First-principles data

PET-MAD-S 1.6+D3(BJ) (machine-learned potential) gives rutile MgF2 in P42/mnm an E_form of -3.88 eV per atom. In experiments on it, the formation enthalpy is -1113 kJ/mol, or -3.845 eV/atom (298 K). PBE predicts that Co1 Ge3 Pd2 Ti3 in Amm2 (-2% [001] uniaxial strain) has a N(E) within ~0.2 eV of E_F of 0.779 states/eV per atom, a strain-induced change in total energy of 2.880 meV atom⁻¹ and an axial stress under uniaxial loading (tensile positive) of -2.990 GPa. PBE gives C7 Si1 in P-43m (ε_biax = +2.4% in the (001) plane) a ρ of 3.239 g/cm3, a ⟨d_NN⟩ of 1.651 Å, a distance from carbon to the closest atom in its first coordination shell of 1.627 Å, a longest C–neighbour distance in the first coordination sphere of 1.783 Å and a lattice strain perpendicular to the (001) planes of -0.946 %. PET-OMAD-S (machine-learned potential) predicts that C2 Nb2 Ta1 W1 in P3m1 (ordered P3m1 structure with 20% unlike-atom pairs) has a volume per atom of 13.4 Å^3/atom. r2SCAN gives ordered AlP0.75As0.25 in Amm2 a lattice parameter a of 3.910 Å, a b of 7.818 Å, a c lattice constant of 11.05 Å, a ρ of 2.712 g/cm3, a ⟨d_NN⟩ of 2.382 Å and a distance from phosphorus to the closest atom in its first coordination shell of 2.369 Å. PBE gives BaS2 in C2/c a calculated energy gap of 1.54 eV. Measurements on BaS2 (C2/c) find a band gap of 2.7 eV (film, 295 K, optical transmission). PBEsol predicts that Al2 In1 N3 in Cc (ε_biax = +1.5% in the (010) plane) has a hole conductivity effective mass (directional harmonic mean) of 0.660 m0, a strain-induced change in total energy of 5.274 meV atom⁻¹ and an average in-plane stress (tensile positive) of 4.805 GPa. HSE06@PBE predicts that Ga1 In1 S3 in R-3 (-0.75% [0001] uniaxial strain) has a calculated direct gap E_g,dir of 1.326 eV. Measurements on unstrained Ga1 In1 S3 (P61) find a band gap of 2.73 eV (imaging spectroscopic ellipsometry). r2SCAN gives tantalum phosphide in I41md (-1.6% [100] uniaxial strain) a strain-induced change in total energy of 3.478 meV atom⁻¹ and an axial stress under uniaxial loading (tensile positive) of -4.567 GPa. rev-vdW-DF2 predicts that Sn2CGe in Pmm2 (remark: doubtful: it relaxed to a cell whose proportions differ from the given one's by over 8%) has an E_form of 0.61 eV per atom. SCAN predicts that NiAs-type chromium antimonide (ε_biax = +3.6% in the (10-10) plane) has a N(E) within ~0.2 eV of E_F of 0.464 states/eV per atom, a mean Fermi speed of 4.441 10⁵ m/s, a spin polarisation in the vicinity of the Fermi level of 72.88 % and a largest single-site spin moment (m_max) of 3.262 μ_B. Experiment gives unstrained CrSb (B8_1 (NiAs type), P63/mmc) an ordered moment of 2.7 μB (for Cr, given as 2S, below Neel point, neutron diffraction). BLYP+U predicts that O6 Pb2 Sn1 Ti1 in P4/mmm has a volume per atom of 13.8 Å^3/atom. PBEsol predicts that HfTaTi2Si4 in Pmmm has an E_form of -0.50 eV per atom. PBE gives ordered Cd0.5Zn0.5WO4 in P2 (remark: doubtful) an electron effective mass m* of 1.95 m0. PBE gives B4 Co1 Tm1 in Pbam an E_form of -0.62 eV per atom. PET-OMat-S (machine-learned potential) predicts that Ge3 S2 Se1 in I4/mmm has a volume per atom of 21.0 Å^3/atom.